First-principles data

Q: What does r²SCAN give for alpha-Ti (+1.5% [11$\bar{2}$0]/[1$\bar{1}$00] shear strain)?
A: The avg. NN distance r$_{NN}$ is 2.864 Å, the smallest first-neighbour distance of titanium is 2.864 Å and the longest Ti bond length in the first coordination shell is 2.955 Å.

Q: What does PBEsol give for Mg3HgS2Se2 in R3m?
A: The formation enthalpy is -1.00 eV atom⁻¹.

Task: estimate the LDA result for Mo$_3$Ru in P4/mmm (constrained to the Ta$_3$Ru lattice).
Answer: electronic DOS in a window of about ±0.2 eV centered on the Fermi energy 1.269 states/eV per atom and Fermi velocity averaged over the Fermi surface 3.151 10⁵ m/s

Task: estimate the PBEsol result for CdInAsS in R3m.
Answer: wavenumber of the lowest-lying optical phonon at the Brillouin zone centre (negative if imaginary) 40.51 cm-1

Task: estimate the PBE0 result for Sc$_2$InN$_3$ in P$\bar{3}$m1 (-1.2% equibiaxial strain in (0001)).
Answer: calculated lowest direct band-gap energy E$_{dir}$ 3.960 eV

Q: What does PET-OMAD-S+D3(BJ) (machine-learned potential) give for Cs$_2$SnCl$_2$I$_2$ in I4/mmm (+0.8% equibiaxial strain in (100)) (remark: without LO-TO splitting)?
A: The ω$_{max}$(Γ) is 118 cm-1.

Q: What does PBEsol give for AgNO$_3$ in R3c?
A: The lattice parameter a is 5.091 Å, the c is 16.98 Å, the ρ$_{calc}$ is 4.440 g/cm3, the avg. NN distance r$_{NN}$ is 1.496 Å and the shortest Ag–X distance (X any atom) is 2.404 Å.
In the lab, AgNO3 (R3c) shows a = 5.16, c = 16.58 Å (diffraction structure determination). In the lab, AgNO3 (orthorhombic, Pbca) shows a density of 4352 kg/m³ (293 K).

Task: estimate the PBEsol result for HfTiMoPd in F$\bar{4}$3m.
Answer: bulk modulus K 181 GPa

Q: What does HSE06+BSE give for SrHfO$_3$ in R$\bar{3}$ (+1% equibiaxial strain in (0001))?
A: The index of refraction n at a wavelength of 589 nm accounting for electron-hole attraction is 2.007.

Q: What does PBEsol+DMFT give for Sr$_2$NiCuSb$_2$ in P$\bar{6}$m2?
A: The largest persistent d-electron local moment in the paramagnet is 0.304 μ_B, the highest instantaneous on-site magnetic moment of the d electrons is 0.937 μ_B and the mass enhancement m*/m is 1.777.

Task: estimate the HISS result for Re$_6$AlGe in Pm$\bar{3}$.
Answer: mean atomic volume 14.3 Å^3/atom

Task: estimate the HSE06 result for AuAgSe4 in P2/c.
Answer: calculated lowest direct band-gap energy E$_{dir}$ 1.329 eV and direction-averaged hole mass m$_h$ (harmonic mean) 0.394 m_0

Task: estimate the PBEsol result for FeB-type TiSi in Pnma.
Answer: θ$_D$ from the mean sound velocity 664.7 K

Task: estimate the LDA+SOC result for GeP$_2$ in Pa$\bar{3}$ (at p = 8 GPa).
Answer: calculated bandgap energy 0.00 eV

Q: What does PBEsol give for VIr$_2$Zn in P4/mmm (at p = 2 GPa)?
A: The wavenumber of the lowest-lying optical phonon at the Brillouin zone centre (negative if imaginary) is 90.36 cm-1.

Task: estimate the r²SCAN+D3(BJ) result for CsZn4P2As in P4/mmm.
Answer: conduction-band effective mass 0.22 m_0

Task: estimate the HSE12s result for ordered Ge$_{0.375}$Si$_{0.625}$ in P$\bar{4}$m2 (+2.4% equibiaxial strain in (110)).
Answer: calculated bandgap energy 0.65 eV

Q: What does r²SCAN give for Zr$_4$V$_2$C$_3$ in P31m?
A: The mean atomic volume is 15.0 Å^3/atom.

Task: estimate the r²SCAN result for Ta$_3$Nb$_2$W in Cmmm.
Answer: electronic DOS in a window of about ±0.2 eV centered on the Fermi energy 1.138 states/eV per atom

Q: What does RPA@r²SCAN give for Sr2SeTe in R-3m?
A: The formation enthalpy is -2.17 eV atom⁻¹.

Task: estimate the PET-OMat-S (machine-learned potential) result for TaW$_2$C$_2$ in C2/m.
Answer: highest zone-center phonon frequency of the computed cell 685.5 cm-1

Q: What does r²SCAN give for Al$_2$BN$_2$P in Imm2 (remark: without LO-TO splitting)?
A: The ω$_{max}$(Γ) is 793 cm-1.

Q: What does r²SCAN+D3(BJ) give for Ba2GaAl in R3m?
A: The electronic DOS in a window of about ±0.2 eV centered on the Fermi energy is 0.466 states/eV per atom.

Q: What does PET-OMAD-S+D3(BJ) (machine-learned potential) give for Ga$_2$SiSe in I$\bar{4}$2d (remark: without LO-TO splitting)?
A: The ω$_{max}$(Γ) is 416 cm-1.